When the calcium strontium tin oxide CaSrSn2O6 in P4/mmm is calculated with r2SCAN, the c33 is 330.7 GPa, the c44 is 82.26 GPa, the Poisson's ratio (Hill) is 0.260, the polycrystalline longitudinal elastic wave velocity vl is 7.162 km/s, the polycrystalline transverse sound velocity is 4.080 km/s and the Debye temperature from elastic constants is 571.7 K. When ReSSe in P-3m1 is calculated with LDA, the c33 is 73.81 GPa, the c44 is 18.89 GPa and the Poisson's ratio (Hill) is 0.271. We ran PBEsol on CuSnPF in P4/mmm and found that its c33 is 322.3 GPa, its c44 is 19.32 GPa, its Poisson's ratio (Hill) is 0.297, its polycrystalline longitudinal elastic wave velocity vl is 4.795 km/s, its polycrystalline transverse sound velocity is 2.575 km/s and its Debye temperature from elastic constants is 333.5 K. When 2H-WS2 in P63/mmc is calculated with rev-vdW-DF2, the c33 is 52.13 GPa, the c44 is 17.43 GPa and the Poisson's ratio (Hill) is 0.206. When ScGa2AlO6 in R3 is calculated with PBE, the c33 is 296.1 GPa, the c44 is 77.58 GPa, the Poisson's ratio (Hill) is 0.301, the polycrystalline longitudinal elastic wave velocity vl is 7.826 km/s, the polycrystalline transverse sound velocity is 4.176 km/s and the Debye temperature from elastic constants is 640.7 K. When R8 Sn in R-3 is calculated with r2SCAN, the c33 is 60.68 GPa, the c44 is 25.55 GPa, the Poisson's ratio (Hill) is 0.242, the empirically predicted hardness HV is 3.753 GPa, the polycrystalline longitudinal elastic wave velocity vl is 3.412 km/s and the polycrystalline transverse sound velocity is 1.992 km/s. As measured, Sn (I41/amd) has a Vickers hardness of 5 kgf/mm², a longitudinal speed of sound of 3.32 km/s (298 K) and a transverse speed of sound of 1.7 km/s (approximate). As measured, Sn (tetragonal, I41/amd) has a Poisson's ratio of 0.33 (298 K). When KTlCl2 in P-3m1 is calculated with PBEsol, the c33 is 37.99 GPa, the c44 is 12.64 GPa, the Poisson's ratio (Hill) is 0.325, the polycrystalline longitudinal elastic wave velocity vl is 2.731 km/s, the polycrystalline transverse sound velocity is 1.391 km/s and the Debye temperature from elastic constants is 147.5 K. We ran RPBE on ordered Si0.5Ge0.5 in P-6m2 and found that its c33 is 162.3 GPa, its c44 is 45.03 GPa, its Poisson's ratio (Hill) is 0.201, its empirically predicted hardness HV is 7.908 GPa, its polycrystalline longitudinal elastic wave velocity vl is 6.141 km/s and its polycrystalline transverse sound velocity is 3.758 km/s. We ran r2SCAN on Pb3SSeTe in P3m1 and found that its c33 is 71.53 GPa, its c44 is 43.06 GPa, its Poisson's ratio (Hill) is 0.260, its polycrystalline longitudinal elastic wave velocity vl is 3.330 km/s, its polycrystalline transverse sound velocity is 1.898 km/s and its Debye temperature from elastic constants is 201.7 K. We ran revPBE+D3(BJ) on wurtzite BP in P63mc and found that its c33 is 491.9 GPa and its c44 is 138.8 GPa. We ran PBE+D3(BJ) on Sb2SeTe2 in R3m and found that its c33 is 53.27 GPa, its c44 is 37.44 GPa and its Poisson's ratio (Hill) is 0.241. When HfZrS4 in I-4m2 is calculated with PBEsol, the c33 is 46.56 GPa and the c44 is 11.15 GPa. When anti-K2NiF4-type Bi2Ca4O is calculated with r2SCAN+rVV10, the c33 is 91.28 GPa, the c44 is 28.46 GPa, the Poisson's ratio (Hill) is 0.223, the polycrystalline longitudinal elastic wave velocity vl is 4.252 km/s, the polycrystalline transverse sound velocity is 2.538 km/s and the Debye temperature from elastic constants is 282.0 K. We ran PBEsol on ordered Mg0.5Cd0.5S in I-42d and found that its c33 is 73.44 GPa and its c44 is 26.41 GPa. When PbMgSe2 in R-3m is calculated with PBEsol, the c33 is 96.78 GPa, the c44 is 39.90 GPa, the Poisson's ratio (Hill) is 0.279, the polycrystalline longitudinal elastic wave velocity vl is 3.882 km/s, the polycrystalline transverse sound velocity is 2.149 km/s and the Debye temperature from elastic constants is 246.0 K. We ran r2SCAN on the niobium nitride NbN in I41md and found that its c33 is 646.8 GPa, its c44 is 221.5 GPa, its Poisson's ratio (Hill) is 0.203, its polycrystalline longitudinal elastic wave velocity vl is 8.980 km/s, its polycrystalline transverse sound velocity is 5.479 km/s and its Debye temperature from elastic constants is 813.4 K. Experiment gives NbN (hexagonal epsilon-NbN, P63/mmc) a Poisson's ratio of 0.272 (ceramic, 300 K, ultrasonic interferometry), a longitudinal speed of sound of 8.77 km/s (ceramic, 300 K, ultrasonic interferometry) and a transverse speed of sound of 4.91 km/s (ceramic, 300 K, ultrasonic interferometry). Experiment gives NbN (phase not stated) a Debye temperature of 309 K. We ran r2SCAN on β-Si3N4 in P63/m and found that its c33 is 570.4 GPa, its c44 is 109.5 GPa, its Poisson's ratio (Hill) is 0.280, its empirically predicted hardness HV is 19.84 GPa, its polycrystalline longitudinal elastic wave velocity vl is 11.59 km/s and its polycrystalline transverse sound velocity is 6.407 km/s. Experimentally, Si3N4 (P63/m) has a C33 of 574 GPa (β, single crystal), a C44 of 108 GPa (single crystal, Brillouin scattering), a Poisson's ratio of 0.25 (ceramic, 298 K, hot-pressed with MgO sintering aid), a microindentation hardness of 17 GPa (β) and a longitudinal speed of sound of 10.6 km/s (β, ceramic, sintered, acicular grains in fine-grained matrix). Experimentally, Si3N4 (cubic spinel (gamma), Fd-3m) has a transverse speed of sound of 7.84 km/s (ceramic, Brillouin scattering). When the aluminum phosphide AlP in P63mc (constrained to the AlAs lattice) is calculated with PBE, the c33 is 118.7 GPa and the c44 is 37.16 GPa. We ran PW91 on the potassium barium iodide KBaI3 in P4/mbm and found that its c33 is 37.05 GPa, its c44 is 2.32 GPa and its Poisson's ratio (Hill) is 0.379. When the cadmium mercury zinc telluride Cd2HgZnTe4 in P3m1 is calculated with PBE, the c33 is 69.42 GPa, the c44 is 11.88 GPa, the Poisson's ratio (Hill) is 0.328, the polycrystalline longitudinal elastic wave velocity vl is 3.032 km/s, the polycrystalline transverse sound velocity is 1.534 km/s and the Debye temperature from elastic constants is 156.9 K. When the calcium zirconium titanium oxide Ca2ZrTiO6 in P4/mmm (constrained to the Pb2ZrTiO6 lattice) is calculated with r2SCAN+rVV10, the c33 is 297.1 GPa and the c44 is 79.21 GPa. When S in P3121 is calculated with PBEsol, the c33 is 120.7 GPa, the c44 is 7.51 GPa and the Poisson's ratio (Hill) is 0.257. As measured, S (amorphous, glassy) has a Poisson's ratio of 0.379 (273 K). When ilmenite NaSbO3 is calculated with PBE, the c33 is 83.17 GPa, the c44 is 18.02 GPa, the Poisson's ratio (Hill) is 0.292, the polycrystalline longitudinal elastic wave velocity vl is 4.995 km/s, the polycrystalline transverse sound velocity is 2.707 km/s and the Debye temperature from elastic constants is 376.4 K. We ran PBEsol on ScAlAs2 in P4/mmm and found that its c33 is 168.1 GPa, its c44 is 26.11 GPa, its Poisson's ratio (Hill) is 0.283, its polycrystalline longitudinal elastic wave velocity vl is 5.537 km/s, its polycrystalline transverse sound velocity is 3.044 km/s and its Debye temperature from elastic constants is 376.6 K.